DFT results

At the PBEsol level, ordered Zn0.75Cd0.25Sb2 [P1] shows a mean atomic volume of 31.6 A^3/atom.
At the PBEsol level, ordered HfTa1.5Nb0.5C2 [C2] shows a mean atomic volume of 13.5 A^3/atom.
At the HSEsol+SOC level, MoPtAl2 [P4/mmm] (biaxially strained by -1% in the (001) plane) shows a mean atomic volume of 14.2 A^3/atom.
At the HISS+SOC level, ordered In0.5Al0.5P0.5Sb0.5 [Pmc21] shows a mean atomic volume of 26.7 A^3/atom.
According to PBEsol, ZrAuGa [P63mc] has a mean atomic volume of 18.1 A^3/atom.
According to SevenNet-0 (machine-learned potential), Y2CN2O2 [P-3m1] has a mean atomic volume of 14.3 A^3/atom.
According to HSE06, BeCdGeS3O [P1] has a mean atomic volume of 18.8 A^3/atom.
At the SevenNet-0 (machine-learned potential) level, Rh2NiZn4 [I4/mmm] shows a mean atomic volume of 14.9 A^3/atom.
According to PBEsol, hafnium(IV) nitride [C2/m] (biaxially strained by -1.5% in the (001) plane) has a mean atomic volume of 12.7 A^3/atom. In the lab, unstrained Hf3N4 (I-43d) shows a volume of 10.75 Å³/atom (diffraction).
According to r²SCAN, RbLi2InBr5Cl [P1] has a mean atomic volume of 32.1 A^3/atom.
According to optB88-vdW, SnWMoSe6 [Cm] has a mean atomic volume of 23.3 A^3/atom.
At the OFR2 level, Tl2BaPtO4 [I-4m2] shows a mean atomic volume of 17.2 A^3/atom.
At the PET-OMat-S (machine-learned potential) level, Y2IrSi [Amm2] (uniaxial strain ∥ [001]: -2%) shows a mean atomic volume of 22.0 A^3/atom.
At the PBEsol level, Mg3ZnN [Pm-3m] shows a mean atomic volume of 15.4 A^3/atom.
At the rMS-RPBEl level, Os3As2 [P-3m1] shows a mean atomic volume of 15.3 A^3/atom.
At the r²SCAN level, Li4AuNI2 [Immm] shows a mean atomic volume of 21.3 A^3/atom.